{"compound": "In3GaTe4", "space_group": "I422", "system": "-1.6% uniaxial strain along [001]", "method": "MACE-MPA-0 (machine-learned potential)", "atomic volume [Å³/atom]": 32}
{"compound": "sinoite (disilicon dinitride oxide)", "system": "-3% equibiaxial strain in (010)", "method": "PET-OMat-S+D3(BJ) (machine-learned potential)", "atomic volume [Å³/atom]": 11, "observed": "unstrained Si2N2O (Cmc21): volume 11.70 Å³/atom (diffraction)"}
{"compound": "Si4TiVZr2", "space_group": "Pmm2", "method": "AM05", "atomic volume [Å³/atom]": 16}
{"compound": "zincblende hafnium monocarbide", "method": "MACE-MPA-0 (machine-learned potential)", "atomic volume [Å³/atom]": 16}
{"compound": "HfTaNb2N4", "space_group": "P2/m", "system": "at 10 GPa", "method": "DFT (PBE)", "atomic volume [Å³/atom]": 11}
{"compound": "Ca3Sc2N4", "space_group": "C2/c", "method": "DFT (PBE)", "atomic volume [Å³/atom]": 16}
{"compound": "CeH6La", "space_group": "R-3m", "system": "+3% equibiaxial strain in (11-20)", "method": "DFT (PBE)", "atomic volume [Å³/atom]": 11}
{"compound": "Al8CoCuRh2", "space_group": "Cmmm", "system": "-1% equibiaxial strain in (100)", "method": "CHGNet 0.3.0 (machine-learned potential)", "atomic volume [Å³/atom]": 16}
{"compound": "C3CrTa2", "space_group": "P-3m1", "method": "r2SCAN meta-GGA", "atomic volume [Å³/atom]": 11}
{"compound": "CdHgSTe", "space_group": "R3m", "system": "under an applied pressure of 2 GPa", "method": "Stillinger-Weber (force field)", "atomic volume [Å³/atom]": 28}
{"compound": "Co3Pd", "space_group": "R-3m", "system": "-1% equibiaxial strain in (0001)", "method": "PET-OMat-S (machine-learned potential)", "atomic volume [Å³/atom]": 12}
{"compound": "2H-copper gallium oxide", "space_group": "P63/mmc", "system": "+1% equibiaxial strain in (0001)", "method": "PET-OMAD-S+D3(BJ) (machine-learned potential)", "atomic volume [Å³/atom]": 11, "observed": "unstrained CuGaO2 (R-3m): volume 11.32 Å³/atom (diffraction)"}